Calculated properties

formula & symmetry & case & theory & volume [Å³ per atom] & expt. \\
\hline
BiCuSe₂ & Pnma & - & DFT (r2SCAN) & 25.1 & - \\
KIr8Ga6Bi2 & P4/mmm & - & DFT (r2SCAN) & 17.8 & - \\
Ni₈OSe₁₅ & P1 & - & DFT (r2SCAN) & 18.2 & - \\
AlAuPd₆ & C2/m & - & DFT (r2SCAN) & 15.0 & - \\
H₃NY₂ & Pn-3m & - & DFT (r2SCAN) & 12.4 & - \\
Be₁₆Pd₃Zn₅ & P-43m & - & revTPSS & 9.6 & - \\
O1-nickel dioxide & - & - & r2SCAN+U+rVV10 & 9.6 & - \\
CuV2F12 & P-1 & - & r2SCAN+U+rVV10 & 11.9 & - \\
Co₇F₁₆Ge & Pm & - & r2SCAN+U & 12.1 & - \\
Ba₂₄Ca₂₄Mg₂₃P₄₆Si₃ & Cm & NM calculation & LAK & 26.8 & - \\
K₂N₄Zn & P2/m & - & r2SCAN+rVV10 & 19.6 & - \\
NaBeAs & P4/nmm & - & DFT (r2SCAN) & 17.2 & NaBeAs (P63/mmc): volume = 18.85 Å³/atom (diffraction) \\
GdGe₆In₁₁SeTe₃₅ & P1 & - & r2SCAN+rVV10 & 37.5 & - \\
orthorhombic lanthanum gallate & Pnma & - & hybrid DFT (HSE06) & 11.8 & volume = 11.74 Å³/atom (diffraction) \\
niobium dioxide bromide (NbO₂Br) & Pnma & - & r2SCAN+rVV10 & 17.3 & - \\
Nb₂Rh₉Te₂ & I4mm & - & DFT (r2SCAN) & 16.5 & - \\